Calculated properties

Calculations on tellurium [Pm-3m, No. 221] (under 4 GPa) with LDA yield a theoretical band gap of 0.00 eV. In the lab, Te (P3221) at ambient pressure shows a band gap of 0.33 eV.
Calculations on cobalt monogermanide [P6_3/mmc, No. 194] with PBEsol yield a density of 8.275 g/cm³, a mean distance to the nearest neighbour of 2.370 Å, a lattice constant a of 3.475 Å, a lattice constant c of 5.048 Å and a shortest distance from Co to another atom of 2.370 Å. In the lab, CoGe (Ni3Sn4 type, C2/m) shows a density of 8.24 g/cm³ (pycnometric).